Simulation summary

Q: What does DFT-r2SCAN give for ZrCrP [#139]?
A: The colour parameter L* is 78, the color coordinate a* is 0.00, the CIELAB yellow-blue coordinate b* is 4 and the chroma (C*_ab) is 4.

Q: What does DFT-r2SCAN give for Ti4AsSe5 [#12]?
A: The number of electrons in occupied 4p states per Se atom is 4.5 and the occupied Se 4p band center relative to the Fermi level is -3.59 eV.

Q: What does DFT-r2SCAN give for tetragonal KH2PO4?
A: The m_e* (DOS) is 0.52 m₀, the CB effective density of states at 300 K is 9.3e+18 per cm³, the energy of the next conduction band above the lowest one is 2.32 eV, the effective mass (holes) is 20 m₀, the hole DOS mass m_dh is 27 m₀ and the effective DOS N_v (T = 300 K) is 3.5e+21 per cm³.

Experiment gives NdPS4 (I41/acd) a volume of 23.57 Å³/atom (diffraction).
Task: estimate the DFT-r2SCAN result for NdPS4 [I41/acd].
Answer: mean atomic volume 24.3 Å³ per atom

Q: What does DFT-r2SCAN give for Sr2AgGa4Ge3 [#115]?
A: The hyperbolic spectral bandwidth Δ(ħω) is 0.05 eV and the interband ε_2 averaged over 800–2500 nm is 33.

Task: estimate the DFT-r2SCAN result for Nb5Se2S2 [C2/m].
Answer: bare Drude plasma energy 3.24 eV, lowest bare plasma energy over all polarisations 2.81 eV, lowest bulk plasmon energy 21.89 eV, total solar absorptance of an opaque surface 44 %, visible light transmittance of a 10 nm film 25 % and hyperbolic spectral bandwidth Δ(ħω) 0.00 eV

Q: What does DFT-r2SCAN give for Pd2Ga3 [P-3m1]?
A: The Drude plasma energy ħΩ_p is 5.50 eV, the r.m.s. Fermi speed is 8.08 ×10⁵ m/s, the ρ_0λ product is 14.8 ×10⁻¹⁶ Ω m², the minimum plasma frequency is 4.54 eV, the maximum plasma frequency is 5.92 eV and the ρλ product along the best axis is 13.1 ×10⁻¹⁶ Ω m².

Q: What does DFT-r2SCAN give for CoPdCu [#129]?
A: The avg. Bader vol. (Co) is 10.8 Å³, the avg. Bader vol. (Pd) is 15.8 Å³ and the avg. Bader vol. (Cu) is 11.2 Å³.